Calculated properties

compound	symmetry	case	functional	average volume per atom [Å3/atom]	experiment
CoGa2Mn	P4/mmm	-	PET-OMat-S (machine-learned potential)	12.7	CoGa2Mn (Fm-3m): volume = 12.47 Å³/atom (diffraction)
ordered Ge1.5Sn1.5N4	Pm	-1% uniaxial strain along [001]	PET-OMat-S (machine-learned potential)	14.8	-